Calculated properties

tetragonal Rh3CuNi4 [P4/mmm] by r2SCAN → magnetic moment per atom 0.8 μ_B/atom
NiO [R-3m], -1.5% uniaxial strain along [11-20] by WC+U → magnetic moment per atom 0.0 μ_B/atom
orthorhombic Hf2CrN3 [Immm] by LDA → magnetic moment per atom 0.3 μ_B/atom
1T-VS2 [P-3m1], +1.2% uniaxial strain along [11-20] by r2SCAN+D3(BJ) → magnetic moment per atom 0.3 μ_B/atom
cubic Ni [Pm-3n] by HSE06 → magnetic moment per atom 1.0 μ_B/atom; vs measured: Ni (fcc, Fm-3m): saturation moment per atom 0.6 μB
trigonal NiRe2O8 [P-3m1], +3% biaxial strain in the (0001) plane, other dimensions held by r2SCAN+rVV10 → magnetic moment per atom 0.2 μ_B/atom
cubic Sm3CoSn [Pm-3m], on the lattice of La3CoSn by r2SCAN (remark: doubtful) → magnetic moment per atom 3.4 μ_B/atom
tetragonal LaCoZnGa2 [I-4m2] by HSEsol → magnetic moment per atom 0.4 μ_B/atom
cubic TiFe4Pd [F-43m] by PBEsol (remark: doubtful) → magnetic moment per atom 1.1 μ_B/atom
monoclinic Hf2ZrMoSe8 [C2/m] by HISS (remark: not the ground state) → magnetic moment per atom 0.2 μ_B/atom
rhombohedral NiF3 [R-3c] by LDA → magnetic moment per atom 0.3 μ_B/atom
tetragonal K2MnCl4Br2 [I4/mmm], +2.4% biaxial strain in the (001) plane, other dimensions held by r2SCAN+SOC → magnetic moment per atom 0.3 μ_B/atom
orthorhombic CdMnTe2 [Pmm2], on the lattice of CdZnTe2 by r2SCAN → magnetic moment per atom 1.2 μ_B/atom
triclinic CsVSSe2 [P-1] by PBEsol → magnetic moment per atom 0.1 μ_B/atom
orthorhombic TiAg [Pmma] by r2SCAN → magnetic moment per atom 0.7 μ_B/atom
tetragonal LaMnFePb2 [I-4m2] by PBEsol+SOC (remark: not the ground state) → magnetic moment per atom 1.3 μ_B/atom
cubic MnO [F-43m] by HISS → magnetic moment per atom 2.5 μ_B/atom
monoclinic MoWOF8 [Cm] by HSE06 → magnetic moment per atom 0.2 μ_B/atom
monoclinic Sr2CrNbO6 [C2/m], at 6 GPa by WC (remark: not the ground state) → magnetic moment per atom 0.3 μ_B/atom
tetragonal CrN [I4/mmm] by PBEsol → magnetic moment per atom 0.0 μ_B/atom
cubic WCo2 [Fd-3m], on the lattice of TaCo2 by r2SCAN → magnetic moment per atom 1.4 μ_B/atom
Co5Al4Si [P4/mmm] by LDA → magnetic moment per atom 0.1 μ_B/atom
monoclinic FeCo3Pd2 [P2/m], on the lattice of FeCo3Ni2 by PBEsol → magnetic moment per atom 1.3 μ_B/atom
monoclinic CuC4N2H4Cl2 [C2/m] by HSE06+D3(BJ) → magnetic moment per atom 0.1 μ_B/atom
cubic Sn3MnO [Pm-3m] by r2SCAN → magnetic moment per atom 0.9 μ_B/atom
VCr3S6 [R-3] by PBEsol (remark: not the ground state) → magnetic moment per atom 1.0 μ_B/atom; vs measured: V0.25Cr0.75S1.5 (alloy, R-3): saturation moment per atom 0.092 μB (5 K, SQUID)
tetragonal Fe8B3C [P422] by WC → magnetic moment per atom 1.2 μ_B/atom
full-Heusler FeCo2Ga, +1.5% uniaxial strain along [111] by PBEsol → magnetic moment per atom 1.2 μ_B/atom; vs measured: unstrained FeCo2Ga (Fm-3m): net moment 1.26 μB/atom
tetragonal EuCuSF [P4/nmm] by PBEsol → magnetic moment per atom 1.8 μ_B/atom
AcCuTeO6 [P312], +2.4% shear strain between [11-20] and [0001] by PBEsol+SOC → magnetic moment per atom 0.2 μ_B/atom
cubic VO2 [Fm-3m] by PBEsol → magnetic moment per atom 0.3 μ_B/atom
triclinic CuV2O6 [P-1], +1% uniaxial strain along [001], other dimensions held by PBEsol → magnetic moment per atom 0.1 μ_B/atom